PBEsol run on ZrCr3Al2C2 (P3m1) finished: density of electronic states g(E) within roughly 0.4 eV on either side of the Fermi level = 0.738 states/eV per atom
SevenNet-0 (machine-learned potential) run on monoclinic GaAlO3 (C2/m), (001) surface, 16.7 Å film finished: surface formation energy = 1.08 J/m2
PBE run on CoPd2Ni2 (I4mm) finished: magnetic moment = 0.75 μB/atom
PET-OMAD-S (machine-learned potential) run on Mg3Zn2O5 (Immm) finished: mean atomic volume = 9.5 Å³ per atom
r2SCAN run on Mg3SiGe2N3P3 (P31m) finished: mean electronic dielectric constant ε_∞ = 6.937, zero-frequency electronic refractive index (directional average) = 2.634
r2SCAN run on Fe2Ni (110) surface (Cmme), 3.5 Å film finished: calculated VBM–CBM gap = 0.00 eV
LDA run on Co2B (I4/mcm) finished: density of electronic states g(E) within roughly 0.2 eV on either side of the Fermi level = 1.043 states/eV per atom, spin polarization ratio near the Fermi energy = -53.81 %, maximum atom-resolved spin moment = 1.134 μ_B [experiment: ordered moment = 0.76 μB (tetragonal I4/mcm, for Co, magnetization)]
r2SCAN run on C16 Zr2Fe, H_i^0 defect, 24-atom cell finished: density of electronic states g(E) within roughly 0.4 eV on either side of the Fermi level = 0.953 states/eV per atom
LDA run on ordered Ge0.5Si0.5O2 (P-42_1m) finished: calculated minimum direct band gap = 2.758 eV
HSE06@PBE run on PAsO4 (Pnma), sheet, 1 layer finished: conduction band minimum below the vacuum level = 3.89 eV
MACE-MPA-0 (machine-learned potential) run on FePt2Ni2 (R-3m) finished: heat of formation = -0.05 eV per atom
PBE run on ordered Cd0.4Zn0.6S0.6Se0.4 (11-20) surface (R3m), 3.9 Å film finished: conduction band minimum below the vacuum level = 3.43 eV